How well do first-principles methods describe C10H6N2O4S (P-1)?

### Volume
| source | value | notes |
|---|---|---|
| expt. | 11.03 Å³/atom | 293 K, diffraction |
| r2SCAN+rVV10 | 10.35 Å³/atom | calculated |